Q: What does PBE+D3(BJ) give for Re2Se3Te in P3m1?
A: The mean atomic volume is 20.5 Å³/atom.

Q: What does vdW-DF-cx give for tin zinc oxide (Sn3ZnO4) in P4mm?
A: The mean atomic volume is 17.0 Å³/atom.

Task: estimate the MACE-MPA-0 (machine-learned potential) result for germanium oxide in I-4m2.
Answer: mean atomic volume 17.9 Å³/atom
When GeO2 (P42/mnm) is measured, the volume is 9.26 Å³/atom (diffraction).

Q: What does PBEsol give for alpha-PbO2-type titanium(IV) oxide?
A: The mean atomic volume is 10.1 Å³/atom.
Experimentally, TiO2 (P42/mnm) has a volume of 10.41 Å³/atom (diffraction).